Computed values

crystal & space group & case & functional & remark & highest zone-center phonon frequency [cm-1] & expt. \\
\hline
MgO & Fm-3m & - & r2SCAN & without LO-TO splitting & 399 & highest zone-centre phonon 396 cm⁻¹ (rocksalt, single crystal, 300 K, infrared spectroscopic ellipsometry) \\
hexagonal-diamond Ge & - & uniaxial strain ε = +0.8% along [11-20] & PBEsol & without LO-TO splitting & 287 & unstrained Ge (4-layer polytype, P63/mmc): highest zone-centre phonon 299 cm⁻¹ (powder, Raman) \\
A15 Mo3Pt & - & - & PET-OMat-S (machine-learned potential) & without LO-TO splitting & 246 & - \\
V2SiN2S2 & P-6m2 & - & PBEsol & without LO-TO splitting & 932 & - \\
Cd2Hg2S3Se & Cm, No. 8 & - & SevenNet-l3i5 (machine-learned potential) & without LO-TO splitting & 262 & - \\
C40 CrSi2 & P6222 & at 1.5 GPa & PET-OMAD-S (machine-learned potential) & without LO-TO splitting & 472 & CrSi2 (P6222): highest zone-centre phonon 456 cm⁻¹ (the highest Raman-active mode, at 295 K, by Raman spectroscopy, on a single crystal) \\
PbI2 & - & sheet & PBE & without LO-TO splitting & 115 & - \\
ordered AlP0.5As0.5 & R3m, No. 160 & - & PBE & without LO-TO splitting & 408 & - \\
ScHg3C & Pm-3m & - & LDA & without LO-TO splitting & 330 & - \\
ScInN2 & P4/mmm & +1.5% uniaxial strain along [001] & PBE & without LO-TO splitting & 468 & - \\
SnSiO4 & P-6m2 & - & SevenNet-l3i5+D3(BJ) (machine-learned potential) & without LO-TO splitting & 1170 & - \\
ordered Cd0.8Hg0.2Te & Imm2, No. 44 & - & PBEsol & without LO-TO splitting & 154 & - \\